Q: What does r²SCAN+rVV10 give for ordered In$_{0.75}$Ga$_{0.25}$Te$_{0.5}$Se$_{0.5}$ (P3m1)?
A: The lowest optical phonon frequency at Γ (imaginary shown as negative) is 17.15 cm^-1.

Q: What does LDA give for ordered Si$_{0.5}$Sn$_{0.5}$ (P6$_3$/mmc)?
A: The E$_f$ is 0.32 eV atom⁻¹.

Task: estimate the r²SCAN result for CuSn (R$\bar{3}$m).
Answer: mass density 8.124 g cm⁻³, average nearest-neighbor distance ⟨d$_{NN}$⟩ 2.748 Å, unit-cell edge length a 3.291 Å, c lattice constant 11.91 Å and ⟨d⟩ from the Sn site to its 12 NNs 3.020 Å

Q: What does PET-OMAD-S (machine-learned potential) give for ZnAl2Se4 (Fd-3m)?
A: The lowest optical phonon frequency at Γ (imaginary shown as negative) is 79.91 cm^-1.

Task: estimate the LDA result for PtNiCu$_3$ (R3m) (+3% biaxial strain in the (0001) plane, other dimensions held).
Answer: net spin moment 0.08 μB per atom

Task: estimate the HSE06@PBE result for a sheet of In$_6$TeS$_5$ (-1.5% uniaxial strain along a shortest lattice vector) (remark: doubtful).
Answer: ionisation energy 6.82 eV

Q: What does r²SCAN give for ordered W$_{0.75}$Mo$_{0.25}$O$_3$ (I4mm) (+1.6% uniaxial strain along [001])?
A: The unit-cell edge length a is 7.492 Å, the c lattice constant is 8.091 Å, the mass density is 6.138 g cm⁻³, the average nearest-neighbor distance ⟨d$_{NN}$⟩ is 1.817 Å, the minimum distance from Mo to its nearest neighbors is 1.717 Å and the distance from Mo to its farthest first-shell neighbor is 1.894 Å.

Task: estimate the r²SCAN result for TaN (P-62m).
Answer: bulk modulus B$_0$ 327 GPa
As measured, it has a bulk modulus of 288 GPa (powder, synchrotron X-ray diffraction in a diamond anvil cell).

Q: What does MACE-MPA-0+D3(BJ) (machine-learned potential) give for Li$_3$TaNb$_2$O$_9$ (Cm)?
A: The G$_{Hill}$ is 26.73 GPa, the Young's modulus (Voigt–Reuss–Hill average) is 75.41 GPa, the polycrystalline Poisson's ratio ν (Hill average) is 0.411, the isotropic aggregate V$_P$ is 6.163 km/s, the speed of sound (shear waves, polycrystal) is 2.400 km/s and the Θ$_D$ (elastic) is 347.4 K.

Q: What does PBEsol give for ordered Hf$_{0.5}$Zr$_{0.25}$Ti$_{0.25}$O$_2$ (Pmm2) (remark: doubtful: it includes the strain energy of another functional's geometry)?
A: The E$_f$ is -3.35 eV atom⁻¹.

Task: estimate the PBE+D3(BJ) result for MnC₂O₆ (P2₁/c) (-1.2% biaxial strain in the (001) plane).
Answer: largest local spin magnetic moment μ$_{spin}$ 2.893 Bohr magnetons, elastic strain energy 0.474 meV atom⁻¹ and half-trace of the in-plane stress tensor (compression negative) -0.198 GPa

Q: What does LAK give for BaPbFeBiO$_6$ (F$\bar{4}$3m)?
A: The largest local spin magnetic moment μ$_{spin}$ is 3.082 Bohr magnetons.

Q: What does PBEsol give for Sr (Im$\bar{3}$m)?
A: The mean density of states in a window of roughly ±0.2 eV centred on E$_F$ is 1.127 states/eV per atom, the G$_{Hill}$ is 7.06 GPa, the Young's modulus (Voigt–Reuss–Hill average) is 17.81 GPa, the stiffness matrix element C11 is 15.19 GPa, the stiffness matrix element C12 is 11.15 GPa and the stiffness matrix element C44 is 15.16 GPa.
In experiments on Sr (Fm-3m), the Young's modulus is 15.7 GPa. In experiments on Sr (α (fcc), Fm-3m), the shear modulus is 6.2 GPa.

Q: What does PBE+D3(BJ) give for PtS$_2$ (P$\bar{3}$m1)?
A: The lowest optical phonon frequency at Γ (imaginary shown as negative) is 292.3 cm^-1.

Task: estimate the r²SCAN result for a sheet of MnBi2Te4.
Answer: largest local spin magnetic moment μ$_{spin}$ 4.283 Bohr magnetons

Q: What does SevenNet-l3i5 (machine-learned potential) give for LiBaAs (P$\bar{6}$m2) (-2.4% biaxial strain in the (0001) plane)?
A: The lowest optical phonon frequency at Γ (imaginary shown as negative) is 67.36 cm^-1.

Q: What does PBEsol give for AuAg$_2$Sb$_2$ (Aea2)?
A: The V/N is 22.0 Å^3/atom.

Task: estimate the PBE+D3 result for Ga6P5As (P3m1) (-1% biaxial strain in the (0001) plane).
Answer: V/N 21.0 Å^3/atom

Task: estimate the HSE06@PBE result for InGa$_3$Al$_2$N$_6$ (P3m1) (+2.4% biaxial strain in the (0001) plane, other dimensions held).
Answer: computed band gap 1.91 eV

Task: estimate the PBEsol result for ZrO$_2$ (P4$_2$/nmc) (-2.25% uniaxial strain along [110]).
Answer: unit-cell edge length a 3.558 Å, c lattice constant 5.200 Å, mass density 6.221 g cm⁻³, average nearest-neighbor distance ⟨d$_{NN}$⟩ 2.068 Å, minimum distance from Zr to its nearest neighbors 2.068 Å and distance from Zr to its farthest first-shell neighbor 2.068 Å
When unstrained ZrO2 (tetragonal, P42/nmc) is measured, a = 5.11 Å (face-centred fluorite-type cell) and the density is 6.1 g/cm³ (high-temperature form).

Q: What does PBEsol give for InAlSbAs (Pmm2)?
A: The V/N is 28.5 Å^3/atom.

Q: What does PBEsol give for SrLaPd$_4$As$_4$ (C2/m)?
A: The mean density of states in a window of roughly ±0.2 eV centred on E$_F$ is 0.380 states/eV per atom.

Q: What does r²SCAN give for In$_3$Li$_5$O$_4$ (C2/m) (remark: doubtful: it includes the strain energy of another functional's geometry)?
A: The E$_f$ is -1.31 eV atom⁻¹.

Task: estimate the WC result for a sheet of TaMoS$_4$ (on the lattice of TaMoSe4).
Answer: mean density of states in a window of roughly ±0.2 eV centred on E$_F$ 0.384 states/eV per atom

Task: estimate the LDA result for EuAu$_3$ (Fm$\bar{3}$m).
Answer: computed band gap 0.00 eV

Task: estimate the PBEsol result for ordered Sn$_{0.5}$Ge$_{0.5}$Se$_{0.5}$Te$_{0.5}$ (R3m) (+1.5% biaxial strain in the (0001) plane).
Answer: strain perpendicular to the (0001) plane -1.564 %

Task: estimate the MACE-MPA-0 (machine-learned potential) result for Ge$_2$BiSb$_3$Te$_8$ (Cm) (remark: without LO-TO splitting).
Answer: top zone-centre optical mode 165 cm^-1

Q: What does GW (G0W0@PBE) give for Li$_2$As$_3$ (C2/m)?
A: The computed band gap is 1.04 eV.

Task: estimate the LDA result for Ti3Sn (Cmcm) (+2% uniaxial strain along [010], other dimensions held).
Answer: mean density of states in a window of roughly ±0.2 eV centred on E$_F$ 0.933 states/eV per atom, elastic strain energy 4.226 meV atom⁻¹ and applied uniaxial stress (σ > 0 for tension) 3.902 GPa

Task: estimate the PBE result for ordered Al$_{0.5}$In$_{0.5}$ (P4/mmm).
Answer: mean density of states in a window of roughly ±0.2 eV centred on E$_F$ 0.435 states/eV per atom and average electron speed at the Fermi level 14.46 10⁵ m/s

Q: What does PET-OMat-S (machine-learned potential) give for Hf$_2$N$_2$S (P6$_3$/mmc) (-1.5% biaxial strain in the (0001) plane)?
A: The lowest optical phonon frequency at Γ (imaginary shown as negative) is 52.27 cm^-1.

Q: What does r²SCAN give for ordered Ge$_{0.5}$Sn$_{0.5}$O$_2$ (Cmmm)?
A: The computed band gap is 1.83 eV.